Simulation summary

According to DFT-LDA, BaMgGa3 (#22) has a volume of 22.3 Å³ per atom.
According to r2SCAN-L, Cu3O (#162) (at 12 GPa) has a volume of 10.3 Å³ per atom.
At the r2SCAN meta-GGA level, BaMgTe2 (R-3m) shows a volume of 34.4 Å³ per atom.
At the DFT (PBEsol) level, FeCo4Ge3 (P4/mmm) shows a volume of 11.7 Å³ per atom.
According to r2SCAN meta-GGA, Mg3Te2S (#9) (-1.5% biaxial strain in the (001) plane) has a volume of 29.0 Å³ per atom.
At the DFT (PBEsol) level, ScPdGa (#187) shows a volume of 16.9 Å³ per atom.
At the DFT-LDA level, TiNi3 (#69) shows a volume of 11.0 Å³ per atom. Experimentally, TiNi3 (P63/mmc) has a volume of 11.67 Å³/atom (diffraction).
According to DFT-LDA, TaNbInC (#164) has a volume of 15.2 Å³ per atom.
At the DFT (PBEsol) level, GaAlB2Sb4 (Cm) shows a volume of 22.8 Å³ per atom.
According to DFT (PBEsol), In3Al2N3As2 (#160) (at 1.5 GPa) has a volume of 17.5 Å³ per atom.
At the r2SCAN meta-GGA level, Cs3Rb2CuSb2 (#166) shows a volume of 42.3 Å³ per atom.
At the AM05 level, Mg2CdZnO4 (#121) shows a volume of 13.1 Å³ per atom.
At the AM05 level, ordered In0.5Ga0.5Te (#123) shows a volume of 27.2 Å³ per atom.
According to DFT (PBEsol), ordered Al0.75Ga0.25N (#215) has a volume of 10.7 Å³ per atom.
According to MACE-MPA-0 (machine-learned potential), Sr6Ag3AlSn2 (#5) has a volume of 33.9 Å³ per atom.
At the DFT (PBEsol) level, LaRh2Zn3 (#191) (-1% uniaxial strain along [1-100]) shows a volume of 17.0 Å³ per atom.